Fe3O4 [Cmcm], at 15 GPa
functional: PET-OMat-S (machine-learned potential)
remark: not the ground state
mean atomic volume: 9.5 Å3/atom
measured: Fe3O4 (Fd-3m) at ambient pressure: volume 10.53 Å³/atom (8 K, diffraction)

SnRh [P213], pressurized to 3 GPa
functional: PBEsol
mean atomic volume: 16.6 Å3/atom
measured: SnRh (P213) at ambient pressure: volume 16.92 Å³/atom (diffraction)